{"compound": "Al4Ni3Rh", "space_group": "No. 123", "method": "r2SCAN+rVV10", "density of states within about 0.4 eV of the Fermi level [states/eV per atom]": 0.455}
{"compound": "La4Rh3", "space_group": "No. 220", "system": "neutral Rh vacancy, 28 atoms per supercell", "method": "r2SCAN meta-GGA", "remark": "doubtful: the average over energy may be far from the value at the Fermi level itself, and can even change the other way", "density of states within about 0.4 eV of the Fermi level [states/eV per atom]": 0.610}
{"compound": "As3Ga6N2P", "space_group": "No. 1", "system": "neutral O at an interstitial site, 24 atoms per supercell", "method": "HSE12", "density of states within about 0.4 eV of the Fermi level [states/eV per atom]": 0.022}
{"compound": "AuSn3Te4", "space_group": "No. 160", "system": "neutral Te-on-Au antisite defect, 32 atoms per supercell", "method": "r2SCAN+SOC", "density of states within about 0.4 eV of the Fermi level [states/eV per atom]": 0.271}
{"compound": "Mg6PtRh", "space_group": "No. 12", "method": "r2SCAN meta-GGA", "density of states within about 0.4 eV of the Fermi level [states/eV per atom]": 0.326}
{"compound": "alpha-AlC2Ti3", "system": "Na-on-Ti substitution (3-fold site), 1 of 24 replaced", "method": "r2SCAN meta-GGA", "density of states within about 0.4 eV of the Fermi level [states/eV per atom]": 0.353}
{"compound": "HfNi2Si2", "space_group": "I4/mmm", "system": "La substituting for Hf, 1 in 5", "method": "r2SCAN meta-GGA", "density of states within about 0.4 eV of the Fermi level [states/eV per atom]": 0.553}
{"compound": "B19 TiAu", "space_group": "Pmma", "method": "optPBE-vdW", "density of states within about 0.4 eV of the Fermi level [states/eV per atom]": 0.990, "spin polarisation near the Fermi level [%]": 14.59, "largest spin moment on one atom [μB]": 0.719, "expt.": "ordered moment = 0.15 μB (orthorhombic Pmma, for Ti, neutron diffraction)"}
{"compound": "AuPSr", "space_group": "No. 119", "method": "DFT (PBEsol)", "density of states within about 0.4 eV of the Fermi level [states/eV per atom]": 0.232}
{"compound": "Ag3Pt2", "space_group": "No. 166", "system": "Cu-on-Ag substitution (next to 6 Ag and 6 Pt), 1 of 21 replaced", "method": "BEEF-vdW", "density of states within about 0.4 eV of the Fermi level [states/eV per atom]": 0.404}
{"compound": "CoMg2RhSb2", "space_group": "No. 72", "method": "r2SCAN meta-GGA", "density of states within about 0.4 eV of the Fermi level [states/eV per atom]": 0.450, "spin polarisation near the Fermi level [%]": 4.54, "largest spin moment on one atom [μB]": 1.232}
{"compound": "TiCo2NiSi2", "space_group": "Pmn21", "system": "neutral Co vacancy (4-fold site), 24-atom cell", "method": "DFT-LDA", "density of states within about 0.4 eV of the Fermi level [states/eV per atom]": 0.740}
{"compound": "Cu3Au-type Pt3Ti", "system": "Zr-on-Ti substitution, 1 of 8 replaced", "method": "r2SCAN meta-GGA", "density of states within about 0.4 eV of the Fermi level [states/eV per atom]": 0.578}
{"compound": "CSe5Y6", "space_group": "No. 12", "system": "neutral C interstitial, 36 atoms per supercell", "method": "r2SCAN meta-GGA", "density of states within about 0.4 eV of the Fermi level [states/eV per atom]": 0.363}
{"compound": "Sr2Au4Ga3Al", "space_group": "C222", "system": "Pd substituting for Au (site 3 of 3), 1 in 12", "method": "HSE06 hybrid DFT", "density of states within about 0.4 eV of the Fermi level [states/eV per atom]": 0.391}
{"compound": "S7SeTaW3", "space_group": "No. 6", "method": "r2SCAN+D3(BJ)", "density of states within about 0.4 eV of the Fermi level [states/eV per atom]": 0.247}
{"compound": "CoSn2", "space_group": "No. 140", "system": "Ti-on-Co substitution, 1 of 8 replaced", "method": "HSE06 hybrid DFT", "density of states within about 0.4 eV of the Fermi level [states/eV per atom]": 0.385}
{"compound": "Ti2VO6", "space_group": "C222", "system": "In substituting for V, 1 in 4", "method": "r2SCAN meta-GGA", "density of states within about 0.4 eV of the Fermi level [states/eV per atom]": 0.250, "spin polarisation near the Fermi level [%]": 43.38, "net spin moment of the cell [μB]": 2, "largest spin moment on one atom [μB]": 1.162}
{"compound": "Fe4CoB2Si", "space_group": "Fmmm", "system": "P substituting for B, 1 in 8", "method": "HSE06 hybrid DFT", "density of states within about 0.4 eV of the Fermi level [states/eV per atom]": 0.287, "spin polarisation near the Fermi level [%]": -35.71, "net spin moment of the cell [μB]": 45.13, "largest spin moment on one atom [μB]": 2.822}
{"compound": "ordered Ta0.5Nb0.5Cr2", "space_group": "No. 119", "method": "DFT-LDA", "density of states within about 0.4 eV of the Fermi level [states/eV per atom]": 1.131}
{"compound": "Fe2Ni7", "space_group": "No. 162", "system": "neutral Fe vacancy, 27 atoms per supercell", "method": "HSE06 hybrid DFT", "density of states within about 0.4 eV of the Fermi level [states/eV per atom]": 0.282, "spin polarisation near the Fermi level [%]": -42.90, "largest spin moment on one atom [μB]": 3.422}
{"compound": "SnGe7Te4", "space_group": "Cm", "method": "HSE12s+SOC", "density of states within about 0.4 eV of the Fermi level [states/eV per atom]": 0.117}
{"compound": "AgGaMgPt", "space_group": "No. 216", "method": "r2SCAN+SOC", "remark": "doubtful", "density of states within about 0.4 eV of the Fermi level [states/eV per atom]": 0.307}
{"compound": "ordered Sn0.2Ge0.6Si0.2", "space_group": "No. 8", "method": "r2SCAN+SOC", "density of states within about 0.4 eV of the Fermi level [states/eV per atom]": 0.041}
{"compound": "CoGeV", "space_group": "No. 62", "method": "r2SCAN+rVV10", "density of states within about 0.4 eV of the Fermi level [states/eV per atom]": 0.764}
{"compound": "NiAs-type PtSn", "system": "Au-on-Sn substitution, 1 of 16 replaced", "method": "HSE06 hybrid DFT", "density of states within about 0.4 eV of the Fermi level [states/eV per atom]": 0.302}
{"compound": "PdAuAg6", "space_group": "P-6m2", "system": "neutral Ag interstitial, 24-atom cell", "method": "DFT (PBEsol)", "density of states within about 0.4 eV of the Fermi level [states/eV per atom]": 0.276}
{"compound": "fcc Ni", "method": "r2SCAN meta-GGA", "density of states within about 0.4 eV of the Fermi level [states/eV per atom]": 1.191, "spin polarisation near the Fermi level [%]": -76.21, "largest spin moment on one atom [μB]": 0.825, "expt.": "ordered moment = 0.6 μB (fcc, for Ni, 0 K, neutron diffraction)"}
{"compound": "Cu4NbPd", "space_group": "No. 216", "system": "neutral Cu-on-Pd antisite defect, 24 atoms per supercell", "method": "rVV10", "density of states within about 0.4 eV of the Fermi level [states/eV per atom]": 0.552}
{"compound": "P2W", "space_group": "No. 36", "method": "N12", "density of states within about 0.4 eV of the Fermi level [states/eV per atom]": 0.195}
{"compound": "SnGe4Si", "space_group": "P1", "system": "As substituting for Sn (next to 2 Ge and 2 Si), 1 in 4", "method": "DFT (PBEsol)", "density of states within about 0.4 eV of the Fermi level [states/eV per atom]": 0.168}
{"compound": "A15 Cr3Ge", "method": "DFT-LDA", "density of states within about 0.4 eV of the Fermi level [states/eV per atom]": 0.757}